Computed values

Q: What does MACE-MPA-0 (machine-learned potential) give for tetragonal TaW3Si8 (I4/mmm, #139) (+1% uniaxial deformation along [001])?
A: The mean atomic volume is 14 Å^3/atom.

Q: What does DFT (PBEsol) give for tetragonal InGa4As2Sb3 (I-4m2, #119) ((001) biaxial strain, ε = +1.6%)?
A: The mean atomic volume is 28 Å^3/atom.

Task: estimate the rSCAN result for wurtzite HgS.
Answer: mean atomic volume 26 Å^3/atom
In the lab, HgS (F-43m) shows a volume of 25.05 Å³/atom (diffraction).

Task: estimate the DFT (PBE) result for tetragonal In3PSb2 (I4/mmm, #139).
Answer: mean atomic volume 27 Å^3/atom

Q: What does DFT (PBE) give for Y4CdAs4S (R3m) (-1% uniaxial strain along [0001])?
A: The mean atomic volume is 33 Å^3/atom.

Q: What does DFT (PBE) give for tetragonal Ta2Si (I4/mcm, #140) ((100) biaxial strain, ε = +2%)?
A: The mean atomic volume is 17 Å^3/atom.

Q: What does DFT (PBEsol) give for rhombohedral In4GaP2As3 (R3m, #160)?
A: The mean atomic volume is 26 Å^3/atom.

Q: What does PBEsol+D3 give for gamma-InSe (at 4.5 gigapascals)?
A: The mean atomic volume is 25 Å^3/atom.

Q: What does PET-MAD-S 1.6 (machine-learned potential) give for monoclinic Sn3Ge4SeTe6 (Cm, #8) ((001) biaxial strain, ε = -2%)?
A: The mean atomic volume is 29 Å^3/atom.

Q: What does PET-MAD-S 1.6 (machine-learned potential) give for tetragonal ordered GaP0.2As0.8 (I-4m2, #119)?
A: The mean atomic volume is 22 Å^3/atom.

Task: estimate the DFT (PBE) result for InGa2As3 (I-4m2).
Answer: mean atomic volume 26 Å^3/atom

Q: What does EAM (force field) give for monoclinic PtNiCu2 (C2/m, #12)?
A: The mean atomic volume is 12 Å^3/atom.

Task: estimate the DFT (r2SCAN) result for AgCoO2 (R-3m) (-0.75% uniaxial strain along [0001]).
Answer: mean atomic volume 11 Å^3/atom

Task: estimate the PET-OMAD-S (machine-learned potential) result for monoclinic Mg2Cd2P2BrCl (C2, #5) (+1.5% uniaxial deformation along [010]).
Answer: mean atomic volume 27 Å^3/atom

Q: What does DFT (LDA) give for monoclinic InCu3O2 (P2, #3)?
A: The mean atomic volume is 15 Å^3/atom.

Task: estimate the DFT (LDA) result for tetragonal NiCuAl2 (P4/mmm, #123).
Answer: mean atomic volume 12 Å^3/atom

Q: What does PET-OMat-S (machine-learned potential) give for monoclinic TaVO5 (P21/m, #11)?
A: The mean atomic volume is 13 Å^3/atom.
In experiments on TaVO5 (Pnma), the volume is 16.19 Å³/atom (diffraction).

Q: What does DFT (PBE) give for tetragonal CuO (P42/mmc, #131)?
A: The mean atomic volume is 11 Å^3/atom.
Experimentally, CuO (C2/c) has a volume of 10.11 Å³/atom (diffraction).

Task: estimate the DFT (LDA) result for trigonal MgBe2P2 (P-3m1, #164).
Answer: mean atomic volume 14 Å^3/atom

Q: What does MACE-MPA-0 (machine-learned potential) give for rhombohedral Li2MnV3O8 (R3m, #160)?
A: The mean atomic volume is 11 Å^3/atom.

Task: estimate the PET-OMat-S (machine-learned potential) result for trigonal In7AlP3Sb5 (P3m1, #156).
Answer: mean atomic volume 32 Å^3/atom

Task: estimate the DFT (PBEsol) result for monoclinic VTaNbC3 (C2/m, #12) (ordered, space group C2/m, 56% unlike pairs).
Answer: mean atomic volume 10 Å^3/atom

Q: What does DFT (PBE) give for LiPd2Sb (Fm-3m)?
A: The mean atomic volume is 16 Å^3/atom.

Q: What does DFT (PBE) give for Ni2InBi (Pmn21) (+2.4% uniaxial strain along [010])?
A: The mean atomic volume is 18 Å^3/atom.

Task: estimate the DFT (PBEsol) result for Mn2Fe3 (Fmmm) (-1.2% biaxial strain in the (001) plane).
Answer: mean atomic volume 11 Å^3/atom

Task: estimate the DFT (PBE) result for orthorhombic SnSrHf2O6 (Amm2, #38).
Answer: mean atomic volume 15 Å^3/atom

Q: What does MEAM (force field) give for face-centered cubic Pd (at 5 gigapascals)?
A: The mean atomic volume is 14 Å^3/atom.
In the lab, Pd (Fm-3m) at ambient pressure shows a volume of 14.71 Å³/atom (diffraction).

Task: estimate the DFT (r2SCAN) result for tetragonal SnWO5 (I4mm, #107).
Answer: mean atomic volume 19 Å^3/atom

Q: What does DFT (PBE) give for Cd5ZnS5Se (P3m1) (at 0.5 GPa)?
A: The mean atomic volume is 25 Å^3/atom.

Task: estimate the DFT (r2SCAN) result for In3P2As (I-4m2).
Answer: mean atomic volume 27 Å^3/atom

Q: What does DFT (PBEsol) give for SrAl2HfO6 (R32)?
A: The mean atomic volume is 10 Å^3/atom.

Q: What does DFT (r2SCAN) give for GeSiO4 (Ima2) (at 3 GPa)?
A: The mean atomic volume is 16 Å^3/atom.